{"compound": "Al₂GeS", "space_group": "I4̄2d, tetragonal", "method": "HSE", "calculated band gap E_g [eV]": 1.75}
{"compound": "Ge-III", "method": "HSE", "calculated band gap E_g [eV]": 0.95}
{"compound": "Ag₄BaHf", "space_group": "P6/mmm, hexagonal", "method": "r²SCAN", "calculated band gap E_g [eV]": 0.00}
{"compound": "Cu₂O₂Pb", "space_group": "C2/c, monoclinic", "method": "HSE", "calculated band gap E_g [eV]": 1.59, "measured": "band gap = 1.7 eV (powder, optical measurement)"}
{"compound": "Bi2O3", "space_group": "P3221", "method": "DD-r²SCANH with spin-orbit coupling", "calculated band gap E_g [eV]": 4.40, "measured": "Bi2O3 (phase not stated): band gap = 2.8 eV (n-type electrode)"}
{"compound": "Pd₃Si₃Ti", "space_group": "P6̄2m, hexagonal", "method": "r²SCAN", "calculated band gap E_g [eV]": 0.00}
{"compound": "AsLiMg", "space_group": "F4̄3m, cubic", "method": "an optimally tuned hybrid with spin-orbit coupling", "calculated band gap E_g [eV]": 2.22}
{"compound": "O₁₁Pb₉Ti", "space_group": "P4, tetragonal", "method": "HSE", "calculated band gap E_g [eV]": 2.41}
{"compound": "Mn7OsIr2Ga2", "space_group": "P-4m2", "method": "r²SCAN", "calculated band gap E_g [eV]": 0.00}
{"compound": "FeSc₄Se", "space_group": "Pnma, orthorhombic", "method": "r²SCAN", "calculated band gap E_g [eV]": 0.00}
{"compound": "Fe₂O₃", "space_group": "C2/c, monoclinic", "method": "r²SCAN+U", "calculated band gap E_g [eV]": 1.88, "measured": "Fe2O3 (R-3c): band gap = 2.1 eV (300 K)"}
{"compound": "Li₃O₄P", "space_group": "I4̄2m, tetragonal", "method": "HSE", "calculated band gap E_g [eV]": 8.00, "measured": "Li3O4P (Pnma): optical gap = 8.37 eV (single crystal, 78 K, optical absorption edge at K = 100 cm-1)"}
{"compound": "B₂K₃Nb₂O₁₂Os", "space_group": "Amm2, orthorhombic", "method": "HSE", "calculated band gap E_g [eV]": 2.50}
{"compound": "Bi2CuAlS5", "space_group": "Pmm2", "method": "r²SCAN+rVV10", "remark": "without spin-orbit coupling", "calculated band gap E_g [eV]": 0.18}
{"compound": "O₆OsScTi", "space_group": "P4₂nm, tetragonal", "method": "r²SCAN+U", "calculated band gap E_g [eV]": 1.04}
{"compound": "CaCl₂F₈", "space_group": "C2/c, monoclinic", "method": "r²SCAN", "calculated band gap E_g [eV]": 4.16}